Q: What does BLYP give for Gd4GaSbS9 (space group Aea2)?
A: The mean atomic volume is 24.5 Å³/atom.
Experimentally, it has a volume of 22.16 Å³/atom (293 K, diffraction).

Task: estimate the revPBE+D3 result for NdN (space group Fm-3m).
Answer: ΔHf -1.43 eV per atom
In experiments on it, the formation enthalpy is -327 kJ/mol (rock salt).

Q: What does hybrid DFT (HSE06) give for β-K3AlF6 (space group I4/m)?
A: The ΔHf is -3.29 eV per atom.
In the lab, K3AlF6 (I41/a) shows a formation enthalpy of -3326.3 kJ/mol, or -3.4475 eV/atom (298 K).

Q: What does RPBE give for C15 Rh2Sm (remark: 4f moments left out)?
A: The magnetic moment is 0.00 μB per atom.
In experiments on it, the saturation moment per atom is 0.11 μB (polycrystal, 2 K, vibrating sample magnetometry at 5 T).